According to HSE06, a (101̄0)-oriented surface of As1 La2 Te1 in R3̄m (film thickness 11.4 Å) has a theoretical bandgap energy of 0.00 eV.
At the HSE06 level, a (010)-oriented surface of ScBi₂AlO₆ (scandium bismuth aluminum oxide) in P2₁/c (film thickness 8.4 Å) shows a theoretical bandgap energy of 3.17 eV.
At the PBEsol+DMFT level, Ag2 Al6 Co6 Cu1 Ir1 in I4mm shows a theoretical bandgap energy of 0.00 eV.
According to MS0, delafossite AgAlO₂ in R3̄m has a theoretical bandgap energy of 1.65 eV. When AgAlO2 (R-3m) is measured, the band gap is 3.2 eV (3-layer polytype, powder, diffuse reflectance).
At the HSE06 level, the (100) surface of TaNiSi in Pnma (9.2 Å film) shows a theoretical bandgap energy of 0.00 eV.
At the HSE06 level, a (110)-oriented surface of Nb-Ru-Al compound Nb₂Ru₃Al in P4/mmm (film thickness 8.8 Å) shows a theoretical bandgap energy of 0.00 eV.
According to HSE12s, a (100)-cut slab of Mg-Y-In compound MgY₄In₃ (thickness ≈ 10 Å, indexed as {110} in the underlying cubic cell) has a theoretical bandgap energy of 0.00 eV.
According to HSE06, the Sr-Mg-Zn-Bi compound Sr₂MgZnBi₄ in I4̄m2 (remark: doubtful: the gap is so narrow that the bands may be crossed or inverted) has a theoretical bandgap energy of 0.14 eV.
At the PBEsol level, a (100)-oriented surface of ordered Zr₀.₂Ti₀.₈ in I4/m (film thickness 13.1 Å) shows a theoretical bandgap energy of 0.00 eV.
At the OFR2 level, Cd1 S2 Sn2 Te1 in Cmcm shows a theoretical bandgap energy of 0.00 eV.
At the LDA level, a (010)-oriented surface of Au₃Sb₂ (gold antimonide) in Pbam (film thickness 16.8 Å) shows a theoretical bandgap energy of 0.00 eV.
According to PBEsol, a (101̄0)-oriented surface of Zr₂Fe₃Si (zirconium iron silicide) in P6₃/mmc (film thickness 12.8 Å) has a theoretical bandgap energy of 0.00 eV.
According to HSE12, a (100)-oriented surface of Y-Au-Bi compound Y₂Au₂Bi in P4/mbm (film thickness 11.8 Å) has a theoretical bandgap energy of 0.00 eV.
According to HSE06, the (010) surface of Ag2Cu3In in Cm (9.1 Å film) has a theoretical bandgap energy of 0.00 eV.
At the PBEsol level, a (112̄0)-oriented surface of Co-Pt compound CoPt₃ in R3̄m (film thickness 6.8 Å) shows a theoretical bandgap energy of 0.00 eV.
At the HSE12s+SOC level, a (010)-oriented surface of Nb-W-Mo compound NbWMo₄ in Cmm2 (film thickness 6.7 Å) shows a theoretical bandgap energy of 0.00 eV.
At the LDA level, a (001)-oriented surface of Ta-W compound TaW in P1̄ (film thickness 9.1 Å) shows a theoretical bandgap energy of 0.00 eV.
At the HSE06 level, a (110)-cut slab of ThSb (thorium antimonide) (≈11 Å thick, Th → Gd substitution at the outermost Th sites) shows a theoretical bandgap energy of 0.00 eV.
At the r²SCAN level, the (11-20) surface of Al2B3P4As in R3m (3.5 Å film) shows a theoretical bandgap energy of 1.10 eV.
At the r²SCAN level, the (101) surface of BaAl2Si2 in I4/mmm (8.0 Å film) shows a theoretical bandgap energy of 0.00 eV.
According to HISS, the Zr-Cu-Sn compound ZrCuSn in P6̄m2 has a theoretical bandgap energy of 0.00 eV.
At the PBEsol level, a (001)-oriented surface of As1 Sc1 Se1 in Pnma (film thickness 9.0 Å) shows a theoretical bandgap energy of 0.19 eV.
At the HSE06 level, a (001)-oriented surface of Ti₂TaGe₆ (titanium tantalum germanide) in C222 (film thickness 20.2 Å) shows a theoretical bandgap energy of 0.00 eV.
According to HISS, ZnP₂ (zinc phosphide) in Pna2₁ has a theoretical bandgap energy of 2.53 eV. When ZnP2 (P41212) is measured, the band gap is 2.14 eV (300 K, indirect absorption edge).